Formula & Space group & System & expt. & Functional & Theoretical bandgap energy [eV] \\
\hline
InGaAlP3 & #156 & - & - & PBE & 1.1 \\
Mg3ScGaO6 & #160 & - & - & LDA & 2.7 \\
Al4AsPSb2 & Pm & - & - & HSE06 & 1.3 \\
Li3AsO4 & #31 & +2.4% uniaxial strain along [001] & - & HSE06@PBE & 6.1 \\
W3MoS8 & P-6m2 & -1.5% biaxial strain in the (0001) plane & Mo0.25W0.75S2 (alloy, P63/mmc): optical gap = 1.9 eV (1 layer, reflectance contrast at room temperature) & PBE0@PBE & 2.0 \\
InGaAlN3 & #156 & -0.75% biaxial strain in the (0001) plane & - & PBE & 0.7 \\
GaAlN2 & P3m1 & P3m1 order with 12% unlike pairs & - & PBEsol & 2.4 \\
LaLuAl2O6 & I-42m & - & - & mBJ & 4.9 \\
ordered Mg0.75Zn0.25O & #221 & +1.6% biaxial strain in the (001) plane & - & HSE06@PBE & 3.8 \\
MoTiTe4 & #123 & - & - & WC & 0.0 \\
Ga2AlBAs4 & #6 & - & - & HSE06@PBE & 0.8 \\
ZnSnO2 & #99 & - & - & r2SCAN+rVV10 & 1.7 \\